DFT results

DFT-r2SCAN gives Mn2FePb (F-43m) (remark: not the ground state) an atomic volume of 17 Å^3/atom. SevenNet-0 (machine-learned potential) gives InAlB2N4 (Pm) an atomic volume of 9 Å^3/atom. mTASK predicts that CoCu2 (P-62m) (at the lattice parameters of CoAl2) has a theoretical band-gap energy of 0.0 eV. DFT-PBEsol gives YCuS2 (P-421m) an atomic volume of 20 Å^3/atom. Experiment gives YCuS2 (Pnma) a volume of 21.06 Å³/atom (diffraction). DFT-PBEsol predicts that CdSiN2 (I-42d) ((001) in-plane biaxial strain of +2.4%, no out-of-plane cell relaxation) has a total (electronic + ionic) dielectric constant of 13. MGGAC gives In3BP4 (Pmm2) (at the lattice parameters of Ga3BP4) a theoretical minimum direct band gap of 0.705 eV. DFT-PBEsol gives Mg2Sc6O (Fm-3m) an atomic volume of 20 Å^3/atom. DFT-r2SCAN gives Zr2P2O (C2/m) an atomic volume of 19 Å^3/atom.